{"formula": "SnBi", "sg": "R3m, No. 160", "xc": "r2SCAN+rVV10", "magnetic moment [Bohr magnetons per atom]": 0.00}
{"formula": "Ga2S3", "sg": "R-3m, No. 166", "xc": "r2SCAN+rVV10", "bulk modulus B0 [GPa]": 47, "lab value": "Ga2S3 (Cc): bulk modulus 47 GPa (powder, high-pressure X-ray diffraction)"}
{"formula": "Ni3Cd2Sn", "sg": "Cm, No. 8", "xc": "r²SCAN", "volume per atom [Å³ per atom]": 17.1}
{"formula": "Cs7AuSn8I8O48", "sg": "C2, No. 5", "xc": "r²SCAN", "magnetic moment [Bohr magnetons per atom]": 0.00}
{"formula": "NaMn11Ge11O33(CO3)", "sg": "P1", "xc": "HSE", "volume per atom [Å³ per atom]": 12.3}
{"formula": "Si24O48(O2)", "sg": "R3m", "xc": "HSE", "calculated band gap [eV]": 5.23}
{"formula": "Hg2GaSn", "sg": "I-42d", "xc": "r2SCAN+rVV10", "volume per atom [Å³ per atom]": 23.7}
{"formula": "ScSe", "sg": "P63/mmc, No. 194", "xc": "r²SCAN", "crystallographic density Dx [g cm⁻³]": 4.98, "decomposition energy (negative if stable) [meV per atom]": 26, "atomisation energy per atom [eV per atom]": 5.09, "Fermi-level density of states [per eV per atom]": 0.58}
{"formula": "YB3O6", "sg": "C2/c, No. 15", "xc": "r2SCAN+rVV10", "crystallographic density Dx [g cm⁻³]": 3.82, "atomisation energy per atom [eV per atom]": 6.96}
{"formula": "Cd3TeSe2", "sg": "P3m1", "xc": "HSE", "calculated band gap [eV]": 0.97}
{"formula": "Al4Cr5Se12", "sg": "P2/m, No. 10", "xc": "r2SCAN+U+rVV10", "remark": "the magnetic order is undecided", "magnetic moment [Bohr magnetons per atom]": 0.86}
{"formula": "VNi", "sg": "P4/mmm, No. 123", "xc": "r²SCAN", "bulk modulus B0 [GPa]": 225}
{"formula": "beta-PbO", "sg": "Pbcm", "xc": "r²SCAN", "ΔHf [eV per atom]": -1.24, "lab value": "formation enthalpy -217.3 kJ/mol (at 298 K)"}
{"formula": "Tb3Al2", "sg": "P42/mnm", "xc": "r²SCAN", "remark": "4f moments left out", "magnetic moment [Bohr magnetons per atom]": 0.00}
{"formula": "V3Si2O8", "sg": "P21/c", "xc": "HSE", "calculated band gap [eV]": 1.71}
{"formula": "SrLaPSe", "sg": "P4/mmm, No. 123", "xc": "r²SCAN", "magnetic moment [Bohr magnetons per atom]": 0.00}
{"formula": "Mg2TaN3", "sg": "C2/c", "xc": "r²SCAN", "volume per atom [Å³ per atom]": 10.3}
{"formula": "(120)-oriented NaAg2Mg2Ga3S8 surface", "sg": "P2, No. 3", "xc": "r²SCAN", "specific surface energy [J m-2]": 0.51}
{"formula": "HgSc2HfS6", "sg": "C2/m, No. 12", "xc": "r²SCAN", "elastic shear modulus [GPa]": 20, "Young modulus [GPa]": 47}
{"formula": "(110)-oriented BiAsO4 surface", "sg": "P21/c, No. 14", "xc": "r²SCAN", "specific surface energy [J m-2]": 0.43}
{"formula": "Nb4S9", "sg": "R3m, No. 160", "xc": "r2SCAN+rVV10", "crystallographic density Dx [g cm⁻³]": 3.72, "decomposition energy (negative if stable) [meV per atom]": 114, "atomisation energy per atom [eV per atom]": 5.25, "Fermi-level density of states [per eV per atom]": 0.60}
{"formula": "Ni13Pd2", "sg": "P-1, No. 2", "xc": "r²SCAN", "elastic shear modulus [GPa]": 65, "Young modulus [GPa]": 175}
{"formula": "Si(CN2)2", "sg": "P-4n2", "xc": "r²SCAN", "crystallographic density Dx [g cm⁻³]": 1.47, "atomisation energy per atom [eV per atom]": 5.79}
{"formula": "Cs2Ta2Te3S3", "sg": "C2", "xc": "r2SCAN+rVV10", "average surface energy γ_avg of the Wulff particle [J m-2]": 0.22, "dominant facet family's share of the equilibrium crystal shape (ECS) area [%]": 17, "equilibrium crystal shape (ECS) flatness": 1.05, "particle elongation (Gibbs–Wulff construction)": 1.23, "Wulff shape sphericity Ψ": 0.94, "formation energy E_f of 5 nm NPs [eV per atom]": -0.967}